Calculated properties

Task: estimate the r²SCAN result for ScZr5Al6 (space group Immm, No. 71).
Answer: mean atomic volume 19 Å³/atom

Q: What does r²SCAN give for SrEu2(PO4)2 (space group R-3m)?
A: The mean atomic volume is 13 Å³/atom.

Q: What does r²SCAN give for CrCo3Ir12 (space group P4/mmm, No. 123)?
A: The mean atomic volume is 14 Å³/atom.

Task: estimate the r²SCAN result for Sc4CPSe2 (space group P2/m).
Answer: mean atomic volume 18 Å³/atom

Q: What does r²SCAN give for TlBiMg2O6 (space group R3, No. 146)?
A: The mean atomic volume is 12 Å³/atom.

Q: What does r2SCAN+rVV10 give for K2ThSb2O6 (space group P-3m1, No. 164)?
A: The mean atomic volume is 21 Å³/atom.

Task: estimate the r²SCAN result for CaPbZn2F8 (space group I-4, No. 82).
Answer: mean atomic volume 14 Å³/atom

Task: estimate the r²SCAN result for Co9Ge4B2 (space group I-42m, No. 121).
Answer: mean atomic volume 11 Å³/atom

Task: estimate the r²SCAN result for Ca2PaRh2 (space group C2/c).
Answer: mean atomic volume 25 Å³/atom

Q: What does r²SCAN give for WNi3Pt4 (space group I4/mmm)?
A: The mean atomic volume is 14 Å³/atom.

Task: estimate the r2SCAN+rVV10 result for Ce4C2IBr4 (space group C2/m).
Answer: mean atomic volume 28 Å³/atom

Task: estimate the r²SCAN result for Sc2Ru5GaSi2 (space group P4/mbm, No. 127).
Answer: mean atomic volume 15 Å³/atom

Task: estimate the r²SCAN result for TaNb2Ru5B2 (space group P4/mbm, No. 127).
Answer: mean atomic volume 13 Å³/atom

Task: estimate the r²SCAN result for Ca2CeO4 (space group Pbam, No. 55).
Answer: mean atomic volume 14 Å³/atom

Task: estimate the r²SCAN result for ordered In0.875Al0.125 (space group Fm-3m, No. 225).
Answer: mean atomic volume 25 Å³/atom

Q: What does r²SCAN give for Sr2PtCu3Sn4 (space group P-4m2, No. 115)?
A: The mean atomic volume is 22 Å³/atom.

Task: estimate the r²SCAN result for Zr3Ni12Ga (space group P4/mmm, No. 123).
Answer: mean atomic volume 12 Å³/atom

Q: What does r²SCAN give for LaGaAl2 (space group Amm2, No. 38)?
A: The mean atomic volume is 22 Å³/atom.

Q: What does r²SCAN give for GdAgP4O12 (space group P21/c)?
A: The mean atomic volume is 13 Å³/atom.

Q: What does r²SCAN give for HfZrTiNi4As4 (space group Pm, No. 6)?
A: The mean atomic volume is 16 Å³/atom.

Q: What does r²SCAN give for BaMgCr2O8 (space group P-3m1, No. 164)?
A: The mean atomic volume is 15 Å³/atom.

Task: estimate the r²SCAN result for ScCo3P2 (space group C2/m).
Answer: mean atomic volume 12 Å³/atom

Task: estimate the r²SCAN result for Mg3Pd12In (space group P4/mmm, No. 123).
Answer: mean atomic volume 15 Å³/atom

Task: estimate the r2SCAN+rVV10 result for SeF (space group P1, No. 1).
Answer: mean atomic volume 21 Å³/atom

Task: estimate the r²SCAN result for Zn7Sb2O12 (space group C2/c, No. 15).
Answer: mean atomic volume 11 Å³/atom
Experiment gives Zn7Sb2O12 (Cmme) a volume of 11.40 Å³/atom (293 K, diffraction).

Q: What does r²SCAN give for Ba3H5Br (space group Cmcm, No. 63)?
A: The mean atomic volume is 21 Å³/atom.

Task: estimate the r2SCAN+rVV10 result for In2GePo (space group I-42d).
Answer: mean atomic volume 34 Å³/atom

Task: estimate the r2SCAN+rVV10 result for CrZr6I12 (space group R-3, No. 148).
Answer: mean atomic volume 34 Å³/atom

Task: estimate the r²SCAN result for LiAmSe2 (space group R-3m, No. 166).
Answer: mean atomic volume 24 Å³/atom

Task: estimate the r²SCAN result for Ti4N (space group Pm-3m, No. 221).
Answer: mean atomic volume 14 Å³/atom

Task: estimate the r2SCAN+rVV10 result for Cs6PoCl4 (space group Cmcm, No. 63).
Answer: mean atomic volume 45 Å³/atom

Q: What does r²SCAN give for Fr3AlH6 (space group Fm-3m, No. 225)?
A: The mean atomic volume is 21 Å³/atom.